Calculated properties

Fe₂IrPd (P4/mmm); revPBE; magnetic moment: 0.00 μB/atom
yttrium tantalate (P-4m2); r²SCAN; enthalpy of formation: -3.36 eV/atom [experiment: YTaO4 (M' monoclinic, P2/c): formation enthalpy = -2067 kJ/mol (powder, 298 K, oxide melt solution calorimetry with literature oxide enthalpies)]
LuTlPI (R3m), biaxially strained by -1.2% in the (0001) plane; PBE+D3(BJ); lattice parameter a: 3.994 angstrom; cell length c: 25.64 angstrom; theoretical density: 7.555 g/cm^3; mean nearest-neighbor separation: 2.845 angstrom; minimum first-shell distance around Lu: 2.656 angstrom; distance from lutetium to the furthest atom in its first coordination sphere: 2.656 angstrom
MgCd₅Se₃Te₃ (P3m1); PET-OMAD-S (machine-learned potential); enthalpy of formation: -0.53 eV/atom
NbMoTiVSi₄ (Pmm2), biaxially strained by -1.2% in the (010) plane; r²SCAN; near-Fermi-level density of states (DOS, window half-width ≈ 0.2 eV): 0.474 states/eV per atom
AuIn₃ (C2/m), biaxially strained by -1.5% in the (001) plane; PW91; near-Fermi-level density of states (DOS, window half-width ≈ 0.2 eV): 0.428 states/eV per atom; half-trace of the in-plane stress tensor (compression negative): -0.646 GPa
cubic lithium bismuthide, under uniaxial strain of -2.25% in the [111] direction, other dimensions fixed; PBE+D3(BJ); theoretical minimum vertical band gap: 1.239 eV
Y₂ZnSe₄ (Fd-3m); PBE; theoretical band gap: 0.25 eV
phoenicochroite (CrPb₂O₅), uniaxial strain ε = +1.6% along [100]; r²SCAN (remark: without LO-TO splitting); highest phonon wavenumber at q = 0 (without LO–TO splitting): 906 cm^-1
Ni2Ge (Pnma); LDA; near-Fermi-level density of states (DOS, window half-width ≈ 0.4 eV): 0.458 states/eV per atom
rock-salt silver fluoride; PBEsol; average band velocity magnitude at E_F: 2.209 10⁵ m/s
Cd₄SeTe₃ (Pm); PBEsol; theoretical minimum vertical band gap: 0.385 eV